Calculated properties

HfTi3N [Pmn2_1]; r2SCAN; magnetic moment 0.00 μB/atom
BaPt2Pb2 [P2_1/m]; r2SCAN; volume 26.1 Å³/atom
Sn2O3 (tin sesquioxide) [R-3]; G0W0 from r2SCAN, before the exciton; theoretical band gap by G0W0, before the exciton 4.43 eV
ZrTiMo [Imma]; r2SCAN; density 7.04 g/cm³; energy above competing phases 22 meV/atom; cohesive energy 5.40 eV/atom; states at Fermi level 1.14 per eV per atom
Ba2CuTeO6 [I4/mmm], transition: Néel; HSE06 fit to orders; mean-field Néel temperature by the fit to orders in HSE06 78 K; Curie-Weiss temperature by the fit to orders in HSE06 -67 K; magnon bandwidth by the fit to orders in HSE06 43 meV; magnon speed by the fit to orders in HSE06 24.2 km/s
TiVGaN [P-3m1]; r2SCAN; shear modulus 122 GPa; Young's modulus 299 GPa
Ga2Te2S [Imm2]; AFQMC on the volume (with the RPA's size correction and r2SCAN+rVV10's curve); bulk modulus by AFQMC 28.7 GPa; volume by AFQMC 28.06 Å³ per atom
chalcopyrite cadmium germanium arsenide [I-42d]; HSE06; theoretical band gap 0.52 eV [experimental value: band gap 0.57 eV]
Na2ZrTeO6 [R-3]; r2SCAN; density 4.99 g/cm³; energy above competing phases -29 meV/atom; cohesive energy 4.96 eV/atom
Fe6CoGe [R-3m], (11-20) surface; r2SCAN; surface energy 2.17 J/m2
CuCd2InSe4 [I-42m], (110) surface; r2SCAN+rVV10; surface energy 0.51 J/m2
V12FeSi3 [Pmmm]; r2SCAN; formation energy -0.40 eV/atom
Al2SiTe [I-42d], (211)-oriented surface; r2SCAN; surface energy 0.79 J/m2
schreibersite (triiron phosphide), u: 6.6, double counting: fixed, bands: r2scan, kelvin: 300; r2SCAN+DMFT at 300 K with U = 6.6 eV and a fixed double counting; magnetic ions' share of the states at the poorer edge of the gap by DMFT, taken as 0 if there is no gap or a wide band sets it 0.00 %
Ti5Sb [Cmmm]; r2SCAN; magnetic moment 0.00 μB/atom
Cr7Re6 [R-3m]; PBEsol; magnetic moment 0.00 μB/atom